Simulation summary

With PBEsol, we obtain for TaSiC₂ (space group P3m1, no. 156) a calculated energy gap of 0.0 eV.

With PBEsol, we obtain for ZnCu (space group Pmma, no. 51) (lattice fixed to that of AlCu) (remark: doubtful) a Fermi velocity averaged over the Fermi surface of 10.15 10⁵ m/s.

With HSE06@PBE, we obtain for rock-salt rubidium hydride (space group Fm-3m, no. 225) a calculated Eg^dir of 3.823 eV. In the lab, it shows a band gap of 4.91 eV (powder, optical transmission).

With PBE, we obtain for TiMoN (space group P3m1) (on the lattice of TiMoC) a mean density of states in a window of roughly ±0.2 eV centred on EF of 0.463 states/eV per atom and a Fermi velocity averaged over the Fermi surface of 4.588 10⁵ m/s.

Calculations on 2H-carborundum (+3% (0001) biaxial strain) with PBEsol yield a transverse wave speed cT in a polycrystalline solid of 7.550 km/s and a θD from elastic constants of 1111 K. In experiments on unstrained SiC (3C, F-43m), the Debye temperature is 1200 K (quoted as acoustic-phonon Debye temperature, approximate). In experiments on unstrained SiC (phase not stated), the transverse speed of sound is 7.27 km/s.

With PET-MAD-S 1.6 (machine-learned potential), we obtain for B1 sodium bromide (+1% (111) biaxial strain) an E(ε) − E(0) of 0.647 meV/atom and an average in-plane stress (σxx + σyy)/2 (tensile > 0) of 0.392 GPa.

Calculations on NbRuPtIr (space group P4mm, no. 99) with LDA yield a mean density of states in a window of roughly ±0.2 eV centred on EF of 0.733 states/eV per atom and a Fermi velocity averaged over the Fermi surface of 4.071 10⁵ m/s.

With HSE06@PBE, we obtain for CdCl2-type cadmium(II) bromide (under 1 GPa) a calculated Eg^dir of 3.965 eV. Experimentally, CdBr2 (R-3m) at ambient pressure has a band gap of 4.47 eV.

Calculations on lithium calcium germanate (space group I-42m, no. 121) (+4.5% (001) biaxial strain) with rigid-ion Morse (force field) yield an average volume per atom of 11 Å3/atom. Measurements on unstrained Li2CaGeO4 (I-42m) find a volume of 10.89 Å³/atom (diffraction).

Calculations on B2 PdCu (+2.4% (001) biaxial strain) with PBE (remark: doubtful) yield a mean density of states in a window of roughly ±0.2 eV centred on EF of 0.697 states/eV per atom.

Calculations on L10 NiCu (space group P4/mmm, no. 123) with PET-OMAD-S (machine-learned potential) yield a GH of 67.35 GPa, a VRH Young's modulus of 180.7 GPa, a second-order elastic constant C11 of 314.6 GPa, a second-order elastic constant C12 of 92.98 GPa, a second-order elastic constant C13 of 164.1 GPa and a second-order elastic constant C33 of 237.6 GPa. As measured, Cu0.5Ni0.5 (alloy, Fm-3m) has a Young's modulus of 200 GPa (film, homogeneous annealed foil, (111) texture, in-plane, microtensile test).

Calculations on Mg₄SnSi (space group P4/mmm, no. 123) with PBEsol yield an incompressibility of 50 GPa.